First-principles data

At the hybrid DFT (HSE06) level, Mg3 Mn3 Se4 Te2 (space group P3m1) (+3% biaxial strain in the (0001) plane) (remark: not the ground state) shows a theoretical band gap of 1.49 eV. At the r2SCAN+D3(BJ) level, K2SrSnS4 (space group I-42m) (-4.5% biaxial strain in the (001) plane) shows a lowest Γ-point phonon frequency excluding acoustic modes (imaginary reported as negative) of 80.19 1/cm, an ε∞ (isotropic average) of 4.589, a direction-averaged n(0) of 2.142 and a refractive index difference ne − no of 0.070. At the DFT-LDA level, HfAgGa2 (space group P4/mmm) (on the lattice of NbAgGa2) shows a density of states within about 0.2 eV of the Fermi energy of 0.303 states/eV per atom. At the DFT (r2SCAN) level, Be2 S2 Se3 Zn3 (space group R3m) shows a lowest Γ-point phonon frequency excluding acoustic modes (imaginary reported as negative) of 45.48 1/cm. Experiment gives InN (F-43m) a highest zone-centre phonon of 457 cm⁻¹ (film, Raman scattering). At the DFT (r2SCAN) level, wurtzite indium nitride (-2.4% uniaxial strain along [11-20]) (remark: without LO-TO splitting) shows a maximum zone-center phonon frequency (no LO-TO splitting) of 581 1/cm. At the DFT-LDA level, Al3 Zn1 (space group P-6m2) (remark: without LO-TO splitting) shows a maximum zone-center phonon frequency (no LO-TO splitting) of 286 1/cm. In experiments on Al1 Ga1 O3 (alloy, R-3c), the band gap is 6.45 eV (film, XPS energy-loss onset). At the DFT-LDA level, Al1 Ga1 O3 (space group R-3) shows a theoretical minimum direct energy gap of 4.665 eV. At the r2SCAN+D3(BJ) level, CdGa2HfO6 (space group P-3m1) shows a crystal density of 7.498 g/cm³, a mean nearest-neighbour distance of 1.960 Å, a lattice parameter a of 3.415 Å, a unit-cell edge length c of 11.54 Å and a Hf-site bond length averaged over the 6 nearest neighbours of 2.125 Å.